{"compound": "Cu₄ZnSn", "space_group": "No. 12", "method": "r2SCAN", "cell volume per atom [A^3/atom]": 13.7}
{"compound": "carbon diselenide", "space_group": "No. 167", "system": "at 1 GPa", "method": "PET-OMAD-S+D3(BJ) (machine-learned potential)", "cell volume per atom [A^3/atom]": 23.0}
{"compound": "PtCo₂CuRuAl₅", "space_group": "No. 8", "method": "SevenNet-l3i5 (machine-learned potential)", "cell volume per atom [A^3/atom]": 14.1}
{"compound": "C6H4N2O4", "space_group": "P21/c", "experimental value": "volume = 10.42 Å³/atom (diffraction)", "method": "r2SCAN+D4", "cell volume per atom [A^3/atom]": 10.2}
{"compound": "BrI", "space_group": "Cmcm", "method": "rev-vdW-DF2", "remark": "doubtful: it relaxed to a cell whose proportions differ from the given one's by over 8%", "cell volume per atom [A^3/atom]": 36.0}
{"compound": "Sn₂Si₂CGe₃", "space_group": "No. 35", "method": "PET-OMAD-S (machine-learned potential)", "cell volume per atom [A^3/atom]": 21.1}
{"compound": "TiAu₆Pb", "space_group": "No. 12", "method": "PET-OMAD-S (machine-learned potential)", "cell volume per atom [A^3/atom]": 18.5}
{"compound": "BaLa2Ir", "space_group": "R-3m", "system": "+0.5% biaxial strain in the (0001) plane", "method": "r2SCAN", "cell volume per atom [A^3/atom]": 41.7}
{"compound": "Lu₂Pt₃PdGa₂", "space_group": "No. 156", "method": "MACE-MPA-0 (machine-learned potential)", "cell volume per atom [A^3/atom]": 18.4}
{"compound": "CoTa", "space_group": "Pm-3m", "method": "PBEsol", "remark": "not the ground state", "cell volume per atom [A^3/atom]": 14.0}
{"compound": "Sr₆TaSe₈", "space_group": "No. 225", "method": "SOGGA", "cell volume per atom [A^3/atom]": 30.0}
{"compound": "bcc lanthanum", "system": "at 2 GPa", "experimental value": "La (Fm-3m) at ambient pressure: volume = 37.30 Å³/atom (diffraction)", "method": "rVV10", "cell volume per atom [A^3/atom]": 35.9}
{"compound": "PtCoCu₆", "space_group": "No. 123", "system": "+0.8% (001) biaxial strain", "method": "EAM (force field)", "cell volume per atom [A^3/atom]": 11.7}
{"compound": "Nb3Ru3Ga2", "space_group": "R3m", "method": "r2SCAN", "cell volume per atom [A^3/atom]": 15.3}
{"compound": "BaAg₂C₂O₆", "space_group": "No. 147", "method": "r2SCAN+rVV10", "cell volume per atom [A^3/atom]": 15.0}
{"compound": "Ti5Ru6", "space_group": "Immm", "system": "+1% biaxial strain in the (100) plane", "method": "r2SCAN", "cell volume per atom [A^3/atom]": 15.2}
{"compound": "PbGeSeO₆", "space_group": "No. 149", "method": "LDA", "cell volume per atom [A^3/atom]": 12.5}
{"compound": "Ba₂HfO₄", "space_group": "No. 139", "method": "vdW-DF3-opt2", "cell volume per atom [A^3/atom]": 16.7}
{"compound": "NaSrGeNbO₆", "space_group": "No. 216", "method": "r2SCAN", "cell volume per atom [A^3/atom]": 11.5}
{"compound": "Fe₅B₂Si", "space_group": "No. 140", "method": "SevenNet-l3i5 (machine-learned potential)", "cell volume per atom [A^3/atom]": 9.8}
{"compound": "MgLa3O", "space_group": "Pm-3m", "method": "PET-OMAD-S (machine-learned potential)", "cell volume per atom [A^3/atom]": 26.4}
{"compound": "tausonite (STO)", "experimental value": "volume = 11.91 Å³/atom (diffraction)", "method": "OFR2", "cell volume per atom [A^3/atom]": 11.9}
{"compound": "Ti2TaAl", "space_group": "P4/mmm", "method": "PBEsol", "cell volume per atom [A^3/atom]": 16.5}
{"compound": "MnCo₃Pt₂Ni₂", "space_group": "No. 115", "system": "at 4 GPa", "method": "SevenNet-0 (machine-learned potential)", "cell volume per atom [A^3/atom]": 12.0}
{"compound": "B₅PN₂Sb₂", "space_group": "No. 119", "method": "r2SCAN", "cell volume per atom [A^3/atom]": 11.4}
{"compound": "NbAg₃", "space_group": "No. 129", "method": "LDA", "cell volume per atom [A^3/atom]": 16.3}
{"compound": "TaNiSi₂", "space_group": "No. 63", "method": "r2SCAN+rVV10", "cell volume per atom [A^3/atom]": 13.5}
{"compound": "YbNi₂As₂", "space_group": "No. 139", "system": "+1% (100) biaxial strain", "method": "HSE06", "cell volume per atom [A^3/atom]": 16.3}
{"compound": "KFeTa₂O₆", "space_group": "No. 225", "method": "MS2", "remark": "not the ground state", "cell volume per atom [A^3/atom]": 12.5}
{"compound": "Sr2Au2Bi", "space_group": "P4/mbm", "method": "HSE06", "cell volume per atom [A^3/atom]": 29.0}
{"compound": "Cr₅B₃", "space_group": "No. 140", "system": "at 3 GPa", "experimental value": "Cr5B3 (I4/mcm) at ambient pressure: volume = 9.18 Å³/atom (diffraction)", "method": "r2SCAN", "cell volume per atom [A^3/atom]": 8.9}
{"compound": "AgSb₂Br₁₂", "space_group": "No. 2", "system": "+1.2% (001) biaxial strain", "method": "rVV10", "cell volume per atom [A^3/atom]": 31.0}